First-principles data

With HSE06, we obtain for PdInAu₂Sn₂ (space group R3m) a theoretical bandgap of 0.0 eV.

Calculations on Al₃GaS₄Te₂ (space group Cm) with WC yield a theoretical bandgap of 1.8 eV.

With PBEsol, we obtain for LiFeZrSnO₆ (space group R3) (remark: not the ground state) a theoretical bandgap of 0.6 eV.

Calculations on Sn₅Pb₄Si (space group R3m) with HSE06 yield a theoretical bandgap of 0.0 eV.

With HISS, we obtain for CoNi3Fe2 (space group P2/m) (remark: doubtful: it relaxed to a cell whose proportions differ from the given one's by over 8%) a theoretical bandgap of 0.0 eV.

Calculations on WTaPd₄ (space group P4/mmm) with HSE06 yield a theoretical bandgap of 0.0 eV.

Calculations on BaCu₂Te₂ (space group P-3m1) (at the lattice parameters of SrCu₂Te₂) with DD-r2SCANH yield a theoretical bandgap of 1.3 eV.

With PBEsol+DMFT, we obtain for CrPtPdCu (space group F222) a theoretical bandgap of 0.0 eV.

Calculations on Pt2B (space group P63/mmc) (+2.25% biaxial strain in the (0001) plane) with HSE06 yield a theoretical bandgap of 0.0 eV.

Calculations on Cs₂H₂FCl₃ (space group Fmm2) (under uniaxial strain of +2.4% in the [100] direction, other dimensions fixed) with M06-SX yield a theoretical bandgap of 6.0 eV.

Calculations on Mo₃ZrSe₈ (space group P-3m1) with HSE06 yield a theoretical bandgap of 0.0 eV.

As measured, unstrained TeO2 (amorphous) has an optical gap of 3.37 eV. Calculations on gamma-TeO₂ (space group P2₁2₁2₁) (applied [010]–[001] shear of +1.5%) with HISS yield a theoretical bandgap of 4.9 eV.

Calculations on Pb₄SnSe₅ (space group R-3m) with r²SCAN yield a theoretical bandgap of 0.4 eV.

Calculations on Rb₂LiBiCl₆ (space group Fm-3m) with HSE06 yield a theoretical bandgap of 4.6 eV.

With HISS, we obtain for SnGeSi4 (space group P3m1) a theoretical bandgap of 0.9 eV.

With HSE06, we obtain for MgLuZn (space group P-62m) a theoretical bandgap of 0.0 eV.

As measured, unstrained SnO2 (P42/mnm) has a band gap of 3.6 eV (bulk). Calculations on rutile SnO₂ (space group P4₂/mnm) (+0.8% uniaxial strain parallel to [110]) with AM05 yield a theoretical bandgap of 0.9 eV.

With HISS+SOC, we obtain for Ta₄C₃Si (space group Pmm2) a theoretical bandgap of 0.0 eV.

With r²SCAN, we obtain for ZrRuNiAl (space group F-43m) a theoretical bandgap of 0.0 eV.

With HSE06+D3, we obtain for LaBrI2 (space group Cmcm) (-1.5% biaxial strain in the (010) plane) a theoretical bandgap of 3.2 eV.

In the lab, InSe (R3m) at ambient pressure shows a band gap of 1.35 eV (at an unstated temperature, from exciton peaks in transmission). Calculations on γ-InSe (space group R3m) (at 1.5 GPa) with LDA yield a theoretical bandgap of 0.3 eV.

With HSE06, we obtain for SrYCuSe₃ (space group Cmcm) a theoretical bandgap of 1.9 eV.

Calculations on YRhIn₂ (space group Cmcm) (+1.6% biaxial strain parallel to (100), zero out-of-plane strain) with HSE06 yield a theoretical bandgap of 0.0 eV.

Calculations on HgZn2Te3 (space group Imm2) with HSE06 yield a theoretical bandgap of 1.3 eV.

Calculations on MgCdZn₂Te₄ (space group R3m) with r2SCAN+D3(BJ)-ATM yield a theoretical bandgap of 1.5 eV.

With r²SCAN, we obtain for Pt₂AuCu (space group P4mm) a theoretical bandgap of 0.0 eV.

Calculations on BaCu₂P₄ (space group Fddd) (at the lattice parameters of BaAu₂P₄) with LDA (remark: doubtful: the gap is so narrow that the bands may be crossed or inverted) yield a theoretical bandgap of 0.1 eV.

With HSE06, we obtain for Al₆Si₅ (space group R-3c) (at the lattice parameters of Al₆Ge₅) a theoretical bandgap of 1.0 eV.

Calculations on BeCd2ZnSe4 (space group R3m) with HSE06 yield a theoretical bandgap of 1.9 eV.

Calculations on MgTiRhGa (space group F-43m) with HSE06 yield a theoretical bandgap of 1.1 eV.

With HSE06, we obtain for ZrTiVSi₆ (space group Cm) a theoretical bandgap of 0.0 eV.

Calculations on MoPAs (space group Cmc2₁) ((001) biaxial strain, ε = -2.25%) with WC yield a theoretical bandgap of 0.0 eV.